{"formula": "Li2HgGeTe4", "sg": "I-42m", "xc": "r²SCAN", "lowest zone-centre optic mode frequency (negative when imaginary) [cm^-1]": 32.32}
{"formula": "ZnCuGaAl", "sg": "Cmme", "xc": "r²SCAN", "formation energy per atom [eV atom⁻¹]": 0.01}
{"formula": "Pb2Si", "sg": "I-4m2", "xc": "r²SCAN", "remark": "without LO-TO splitting", "highest Γ-point phonon frequency [cm^-1]": 289}
{"formula": "cadmium thioindate (CdIn2S4)", "sg": "I-42m", "case": "strained +4.5% in shear between [001] and [100]", "xc": "HLE17", "computed band gap [eV]": 2.06, "experimental value": "unstrained CdIn2S4 (Fd-3m): band gap 2.21 eV (300 K, indirect, reflectivity)"}
{"formula": "ordered Hg0.2Zn0.8S0.6Te0.4", "sg": "Imm2", "xc": "vdW-DF-C09", "computed smallest valence-to-conduction band gap at the same k-point [eV]": 0.432}
{"formula": "HgAlSBr", "sg": "P3m1", "xc": "PET-MAD-S 1.6+D3(BJ) (machine-learned potential)", "bulk modulus K [GPa]": 24}
{"formula": "CdZn2O3", "sg": "P3m1", "xc": "r²SCAN", "remark": "without LO-TO splitting", "highest Γ-point phonon frequency [cm^-1]": 581}
{"formula": "Ca2GaSbO6", "sg": "C2/m", "xc": "HSE06", "mean atomic volume [Å^3/atom]": 11.5}
{"formula": "GaAlN2", "sg": "R-3m", "case": "+0.75% uniaxial strain along [0001]", "xc": "SCAN+rVV10", "mean atomic volume [Å^3/atom]": 8.8}
{"formula": "MgIr2Sn2", "sg": "P-3m1", "case": "+1.5% biaxial strain parallel to (11-20), zero out-of-plane strain", "xc": "HSE06", "lowest zone-centre optic mode frequency (negative when imaginary) [cm^-1]": 75.13}
{"formula": "Sc5In", "sg": "P-62m", "xc": "optB86b-vdW", "density of states within about 0.2 eV of the Fermi energy [states/eV per atom]": 1.842}
{"formula": "YAuGe", "sg": "P6_3mc", "xc": "r²SCAN", "mass density [g/cm3]": 9.483, "average nearest-neighbor distance [angstrom]": 2.737, "cell length a [angstrom]": 4.423, "c [angstrom]": 7.412, "average of the 3 shortest interatomic distances from the Ge site [angstrom]": 2.614, "experimental value": "a = 4.41, c = 7.309 Å (diffraction)"}
{"formula": "Cs2AgCl", "sg": "P4/mmm", "xc": "rVV10", "remark": "doubtful: it includes the strain energy of another functional's geometry", "formation energy per atom [eV atom⁻¹]": -1.10}
{"formula": "Hf2TaS3Te3", "sg": "P3m1", "xc": "HSE06", "computed band gap [eV]": 0.00}
{"formula": "ZnSbAs", "sg": "P3m1", "xc": "PET-OMAD-S (machine-learned potential)", "elastic stiffness c44 [GPa]": 38.78, "isotropic Poisson ratio (VRH)": 0.303, "isotropic aggregate VP [km/s]": 3.743, "transverse elastic wave velocity in the polycrystal [km/s]": 1.991, "elastic Debye temperature θD [K]": 239.8}
{"formula": "CaMgTe2", "sg": "P4/mmm", "xc": "PBEsol", "shear modulus (VRH average) [GPa]": 27.19, "Hill-averaged Young's modulus [GPa]": 67.69, "highest Γ-point phonon frequency of the simulation cell [cm^-1]": 203.8, "excess enthalpy over a mechanical mixture of Fm-3m CaTe and Fm-3m MgTe [meV/atom]": 46.58, "isotropic Poisson ratio (VRH)": 0.245, "isotropic aggregate VP [km/s]": 4.175}
{"formula": "FeSi", "sg": "Pm-3m", "xc": "N12-SX", "mean atomic volume [Å^3/atom]": 10.0}
{"formula": "MgZn3Se3Te", "sg": "Pmm2", "xc": "r²SCAN", "cell length a [angstrom]": 4.141, "lattice parameter b [angstrom]": 4.143, "c [angstrom]": 11.67, "mass density [g/cm3]": 4.849, "average nearest-neighbor distance [angstrom]": 2.508}
{"formula": "B19 TiAu", "case": "biaxially strained by -1% in the (100) plane", "xc": "PET-OMat-S (machine-learned potential)", "remark": "without LO-TO splitting", "highest Γ-point phonon frequency [cm^-1]": 203}
{"formula": "ordered SrAg4Zn0.5Hg0.5", "sg": "P-6m2", "xc": "PBEsol", "transverse elastic wave velocity in the polycrystal [km/s]": 1.813, "elastic Debye temperature θD [K]": 219.6}
{"formula": "NiAg3", "sg": "P4/mmm", "xc": "HSE06", "elastic Debye temperature θD [K]": 233.6}
{"formula": "Ir3Co2", "sg": "I4/mmm", "xc": "optB88-vdW", "net magnetic moment μ [μB per atom]": 0.34}
{"formula": "Ta5NbCN2", "sg": "P3m1", "xc": "PET-OMat-S (machine-learned potential)", "elastic stiffness c44 [GPa]": 83.52, "isotropic Poisson ratio (VRH)": 0.326, "isotropic aggregate VP [km/s]": 5.149, "transverse elastic wave velocity in the polycrystal [km/s]": 2.616, "elastic Debye temperature θD [K]": 364.6}
{"formula": "Ca2Zn4AlGa3", "sg": "C222", "xc": "PET-OMAD-S (machine-learned potential)", "shear modulus (VRH average) [GPa]": 34.52, "Hill-averaged Young's modulus [GPa]": 87.06, "highest Γ-point phonon frequency of the simulation cell [cm^-1]": 265.1, "excess enthalpy over a mechanical mixture of I4/mmm CaZn2Al2 and I4/mmm CaZn2Ga2 [meV/atom]": -1.418, "isotropic Poisson ratio (VRH)": 0.261, "isotropic aggregate VP [km/s]": 4.524}